Within PBE+D3, AlB$_{3}$N$_{4}$ [Imm2] (at p = 2 GPa) is found to have a theoretical bandgap of 2.03 eV.
Sn3S2Se [Immm] (-2% biaxial strain in the (100) plane) was studied in revPBE, where its theoretical bandgap equals 0.00 eV.
Within rev-vdW-DF2, W$_{3}$MoTe$_{8}$ [Pmm2] ((010) biaxial strain, ε = +1.5%) is found to have a theoretical bandgap of 0.72 eV.
Cu$_{2}$ZrP$_{2}$ [P$\bar{3}$m1] (+2.4% uniaxial deformation along [0001], cell otherwise fixed) was studied in LDA, where its theoretical bandgap equals 0.00 eV.
Within GGA-PBEsol, rock-salt hafnium nitride [Fm$\bar{3}$m] (under biaxial strain of +3.6% in the (111) plane, other dimensions fixed) is found to have a theoretical bandgap of 0.00 eV. In experiments on unstrained HfN (Fm-3m), the band gap is 0 eV (a metal, no gap).
Within r2SCAN+D4, MgZn4O5 [C2/m] is found to have a theoretical bandgap of 2.09 eV. As measured, Mg0.2Zn0.8O (wurtzite, P63mc) has a band gap of 3.58 eV (film, 300 K, UV-Vis transmittance and reflectance).
Within HSE06@PBE, orthorhombic germanium monosulfide (+2% uniaxial deformation along [001], cell otherwise fixed) is found to have a theoretical bandgap of 1.82 eV. Experiment gives unstrained GeS (Pnma) a band gap of 1.59 eV (single crystal, room-temperature absorption).
Within PBEsol0, MgZn$_{5}$O$_{6}$ [P$\bar{3}$m1] (uniaxial [11$\bar{2}$0] strain of -1%) is found to have a theoretical bandgap of 3.44 eV.
Within GGA-PBE, RhAl$_{4}$ [I4/m] is found to have a theoretical bandgap of 0.00 eV.
InAlP$_{2}$ [P$\bar{4}$m2] ((001) biaxial strain, ε = +2%) was studied in HSE06@PBE (remark: doubtful: the k-mesh, or the interpolation on it, may be too coarse), where its theoretical bandgap equals 2.09 eV. Measurements on In0.5Al0.5P (zincblende random alloy, F-43m) find a smallest direct gap of 2.6 eV (film, low-temperature optical absorption).
Ba2YNbO6 [Fm-3m] (-4.5% uniaxial strain along [111], other dimensions held) was studied in GLLB-SC, where its theoretical bandgap equals 5.64 eV. Measurements on unstrained Ba2YNbO6 (Fm-3m) find a band gap of 3.8 eV (powder, diffuse reflectance).
Within AM05, Pb$_{5}$SSe$_{4}$ [R3m] is found to have a theoretical bandgap of 0.63 eV.
Within revPBE, tetragonal germanium dioxide (uniaxial [001] strain of -4.5%) is found to have a theoretical bandgap of 1.96 eV. As measured, unstrained GeO2 (rutile, P42/mnm) has a band gap of 4.68 eV.
Within LDA, HfTiN [Pmn21] (-1.6% uniaxial strain along [010]) is found to have a theoretical bandgap of 0.00 eV.
GeSiO$_{4}$ [Cmmm] was studied in RPBE, where its theoretical bandgap equals 2.75 eV.
ZrHfO$_{4}$ [P4/mmm] (at p = 10 GPa) was studied in GGA-PBEsol, where its theoretical bandgap equals 3.37 eV.